compound	space group	case	theory	remark	result	measured
As2CoFeHfTa	Pmn21	-	r²SCAN	-	bulk modulus 189 GPa	-
(111)-oriented AlMnSi surface	P4/nmm	slab: large	BEEF-vdW, on RPBE's structures	-	adsorption energy of H by BEEF-vdW -0.45 eV; adsorption energy of S by BEEF-vdW -1.81 eV; adsorption energy of H less that of S by BEEF-vdW 1.36 eV	-
Ca7FeHf6N14	P-1	-	r²SCAN	-	bulk modulus 175 GPa	-
(110)-oriented Cu4S20Sc10Tl5 surface	Cmcm	-	r2SCAN+rVV10	-	surface energy 0.7 J/m²	-
GeNi5Sb	Cmcm	-	r²SCAN	-	volume 14 Å³ per atom	-
Ga2GeHfTiZn3	Pmmm	-	r²SCAN	-	formation energy -0.4 eV per atom	-
GeHf2Rh7Sb5Ta4Te	P1	-	r²SCAN	-	calculated least direct gap 1.45 eV	-
BiLaMgO6Ti	R3	-	HSE06	-	calculated band gap 4.3 eV	-
As8B48Ni	Cm	-	r²SCAN	-	shear modulus 175 GPa; Young's modulus 403 GPa	-
Cd2Li4P2Se	P-3m1	-	r²SCAN	-	density 3.87 g/cm³; energy above competing phases 34 meV/atom; cohesive energy 2.80 eV/atom	-
HfO4Sn	Pmmm	-	r²SCAN	-	volume 12 Å³ per atom	-
(13-3)-oriented C3N3Ta5 surface	C2/m	-	PBEsol	-	surface energy 1.6 J/m²	-
FeGe3Mn4	P-31m	-	r²SCAN	-	net magnetic moment 1.9 μB per atom	Mn0.8Fe0.2Ge0.6 (alloy, P63/mcm): saturation moment per atom 1.469 μB (saturation moment per metal atom)
Be2IP	I-42d	-	r²SCAN	-	shear modulus 38 GPa; Young's modulus 92 GPa	-
luzonite-type As4Ga3In	-	-	r²SCAN	-	bulk modulus 68 GPa	-
ScRu3Al2	P-3m1	-	r²SCAN	the magnetic order is undecided	largest atomic moment 0.29 μB; magnetisation 0.06 T; size of the spin polarisation at Fermi level 15 %; lead of parallel spins over the best other order 0.0 meV per magnetic atom	-